Q: What does r2SCAN give for Cd on the In site (Cd_In) (site 2 of 6) in In6As5Sb (space group P3m1) (doped with 5.56% cadmium)?
A: The lattice constant a is 4.348 Å, the lattice constant c is 21.59 Å, the mean distance from the doped site to its 4 nearest neighbours is 2.654 Å and the change in volume per atom is -0.514 %.

Q: What does PBEsol give for a thin (010)-oriented layer of InScN2 (approximately 8 Å thick, {110} in cubic notation)?
A: The lattice constant a is 5.567 Å, the lattice constant b is 10.69 Å, the mean distance to the nearest neighbour is 2.170 Å and the height between the outermost atoms is 6.483 Å.

Task: estimate the PBEsol result for TaTe4 (space group P4/mcc).
Answer: lattice constant a 6.487 Å, lattice constant c 6.776 Å, density 8.051 g/cm³, mean distance to the nearest neighbour 2.862 Å and shortest distance between two atoms 2.862 Å
In the lab, it shows a = 6.51, c = 6.81 Å (powder X-ray diffraction).

Task: estimate the r2SCAN result for BeAu (space group P2_13).
Answer: lattice constant a 4.687 Å, density 13.29 g/cm³, mean distance to the nearest neighbour 2.500 Å and shortest distance between two atoms 2.500 Å
Experimentally, it has a = 4.668 Å (FeSi type (B20)).

Q: What does PBE give for rhombohedral antimony (space group R-3m)?
A: The lattice constant a is 4.379 Å and the lattice constant c is 11.48 Å.
In experiments on it, a = 4.3, c = 11.252 Å (A7, alpha-arsenic type).

Task: estimate the PBE result for I substituting for Te in Sn2SeTe (space group R-3m) (25% I).
Answer: lattice constant a 4.337 Å, lattice constant c 45.60 Å, mean distance from the doped site to its 6 nearest neighbours 3.446 Å and change in volume per atom 2.676 %

Task: estimate the PBE result for SnInAg (space group Cm).
Answer: lattice constant a 11.02 Å, lattice constant b 4.254 Å, lattice constant c 3.140 Å, density 7.987 g/cm³, mean distance to the nearest neighbour 3.089 Å and β of the conventional cell 105.3 °

Q: What does PBEsol give for MgZnO2 (space group R3m)?
A: The lattice constant a is 3.232 Å, the lattice constant c is 15.69 Å, the density is 4.270 g/cm³, the mean distance to the nearest neighbour is 1.969 Å and the mean distance from Mg to its 4 nearest neighbours is 1.968 Å.